Computed values

Compound  Space group  System  Theory  Remark  Result  experiment
TiNi₄Al₅  P4/mmm  -  r²SCAN  -  unit-cell edge length a 2.847 angstrom; c-axis length 15.53 angstrom  -
stannite Cu₂CdSnSe₄  -  substitutional Ru on the Sn site, site fraction 1/4  r²SCAN  -  unit-cell edge length a 5.828 angstrom; c-axis length 11.32 angstrom; ⟨d⟩ from the doped site to its 4 NNs 2.374 angstrom; atomic volume change ΔΩ/Ω0 -2.300 %  -
RhPtPdSn  Pmmm  neutral Pt-on-Sn antisite, 32-atom cell, from the pure elements  r²SCAN  -  defect formation enthalpy ΔHf 2.05 eV  -
La₃Al₃Ga  Imm2  -  r²SCAN  -  calculated electronic band gap 0.00 eV  -
MgPdO₃  R3̄  -  MACE-MPA-0 (machine-learned potential)  -  bulk modulus B0 146 GPa  -
ZrSe₂  R3̄m  2D sheet, 4 ML  r2SCAN+D3(BJ)  -  ionization energy 5.94 eV  ZrSe2 (P-3m1): ionisation energy = 6.12 eV (single crystal, (001) face, photoemission)
Al6C3N2  R-3m  H substituting for N, 1 in 8  GGA-PBEsol  -  substitution energy E_sub 3.98 eV  -
tetragonal SrMoO₄  -  substitutional Er on the Mo site, site fraction 1/4  GGA-PBEsol  -  net spin magnetization integrated over the cell 6 μB; maximum spin magnetic moment on a single atom 3.146 μB  -
SrO  P63/mmc  (10-11) surface, 9.0 Å film  GGA-PBEsol  -  surface formation energy 0.99 J m-2  -
Pu₂O₂S  P3̄m1  -  HSE03  -  calculated highest occupied to lowest unoccupied eigenvalue gap 0.034 eV; maximum spin magnetic moment on a single atom 4.929 μB  -
NaBa₂RuO₆ (110)  Fm3̄m  5.8 Å thick  r2SCAN+rVV10  -  maximum spin magnetic moment on a single atom 0.515 μB  -
Hf₂Rh₂Au  P4/mbm  -  HSE  doubtful: it includes the strain energy of another functional's geometry  enthalpy of formation -0.88 eV atom⁻¹  -
SiGe₃O₈  Cc  -  GGA-PBEsol  -  cell volume per atom 12.8 Å3/atom  -
chalcopyrite ZnSiP2  I-42d  Sb substituting for Zn, 1 in 10  HSE  doubtful: it includes the strain energy of another functional's geometry  substitution energy E_sub 4.06 eV  -
CuAlTe₂  Pm  2D sheet, 3 ML  r2SCAN+D3(BJ)  -  ionization energy 4.60 eV  -
SrPt2CuGa  I-4m2  (100) surface, 4.2 Å film  r2SCAN+SOC  doubtful: it includes the strain energy of another functional's geometry  surface formation energy 1.11 J m-2  -
MnSn2O2Cl2  C2/m  sheet, 2 layers  r2SCAN+rVV10  not the ground state  maximum spin magnetic moment on a single atom 4.291 μB  -
SrCaSCl₂  P2/m  -  HSE06+D3(BJ)  -  enthalpy of formation -2.64 eV atom⁻¹  -
BaLaAgS₃  C2/m  neutral Ag-site vacancy, periodic cell with 36 atoms  vdW-DF2  -  calculated maximum gap around the Fermi energy 1.326 eV; calculated highest occupied to lowest unoccupied eigenvalue gap 0.000 eV  -
YScSe2  P4/mmm  -  r²SCAN  -  mean density of states in a window of roughly ±0.4 eV centred on EF 0.601 states/eV per atom  -
GeSiCSn  Pm  neutral Sn-site vacancy (site 2 of 2), 32-atom cell, chemical potentials of the pure elements  PET-OMat-S (machine-learned potential)  -  defect formation enthalpy ΔHf 0.00 eV  -
MnFe2Pt8  C2/m  (100) surface, 13.3 Å film  GGA-PBEsol  -  workfunction 4.68 eV  -
AgAl₅  P3̄m1  substitutional Ni on the Al site (site 1 of 3), site fraction 1/20  HSE  -  substitution energy E_sub -0.94 eV  -
Ga₂SSe₂  Imm2  substitutional As on the Se site, site fraction 1/18  r²SCAN  -  substitution energy E_sub 1.83 eV  -